When SnNiCu₂ (#6) is calculated with PET-OMat-S (machine-learned potential), the E_f is -0.06 eV per atom. When SnNiCu2 (alloy, Fm-3m) is measured, the formation enthalpy is -56.39 kJ/mol, or -0.1461 eV/atom (298 K, tin solution drop calorimetry).
We ran GGA-PBE on TiNiSi-type CoMnSi and found that its net magnetic moment μ is 1.16 μ_B/atom.
We ran GGA-PBE on YAlO₃ (yttrium orthoaluminate) (#167) (remark: without LO-TO splitting) and found that its highest Γ-point phonon frequency is 739 1/cm.
We ran DFT-LDA on AlZrB₄ (#47) (+2% biaxial strain in the (001) plane, other dimensions held) and found that its electronic DOS in a window of about ±0.2 eV centered on the Fermi energy is 0.168 states/eV per atom, its strain-induced change in total energy is 12.14 meV atom⁻¹ and its mean in-plane stress σ_∥ (positive = tensile) is 10.21 GPa.
We ran vdW-DF2 on wurtzite ZnSe (P63mc) (started as wurtzite) and found that its average volume per atom is 25.1 A^3/atom. In experiments on ZnSe (P63mc), the volume is 22.39 Å³/atom (diffraction).
When Zr₂FeNaO₆ (#38) is calculated with PET-OMat-S (machine-learned potential) (remark: not the ground state), the lowest optical phonon frequency at Γ (imaginary shown as negative) is -77.84 1/cm.
We ran r²SCAN+D4 on 2H-gallium phosphide (+1.6% uniaxial strain along [11-20]) and found that its harmonic average of the effective mass of holes over crystal directions is 0.282 m0, its strain-induced change in total energy is 2.238 meV atom⁻¹ and its axial stress under uniaxial loading (tensile positive) is 2.346 GPa. In experiments on unstrained GaP (F-43m), the hole mass is 0.5 m_e (mean value).
When MoCaSr₂O₆ (#225) is calculated with GGA-PBE, the theoretical direct gap E_g,dir is 2.129 eV. When MoCaSr2O6 (P21/c) is measured, the band gap is 2.7 eV (powder, diffuse reflectance).
We ran DFT-LDA on NaTaO₃ (sodium tantalate) (#148) and found that its average volume per atom is 12.3 A^3/atom. As measured, NaTaO3 (Pnma) has a volume of 12.54 Å³/atom (diffraction).
When NbIrS (#31) is calculated with PET-MAD-S 1.6+D3(BJ) (machine-learned potential) (remark: without LO-TO splitting), the highest Γ-point phonon frequency is 388 1/cm.
When NaSbSTe (#25) (at 2 GPa) is calculated with GGA-PBE, the longest Na–X distance (X = first-shell neighbor) is 2.961 angstrom and the volume change is -5.838 %.
We ran GGA-PBEsol on Mg₂Cd₂S₃Te (#47) and found that its E_f is -0.81 eV per atom.
We ran DFT-LDA on TiZnBr₆ (#148) and found that its harmonic average of the effective mass of holes over crystal directions is 0.544 m0.
When Cs₃ClBr₂ (#187) is calculated with PBEsol+D3(BJ), the K_0 is 15 GPa.
When ZnS (P63mc) (+1.5% biaxial strain in the (0001) plane) is calculated with Stillinger-Weber (force field), the strain-induced change in total energy is 2.516 meV atom⁻¹ and the mean in-plane stress σ_∥ (positive = tensile) is 1.370 GPa.
We ran PBE+D3(BJ) on ReTiW₂S₈ (#156) (-2% uniaxial strain along [11-20]) and found that its net magnetic moment μ is 0.03 μ_B/atom.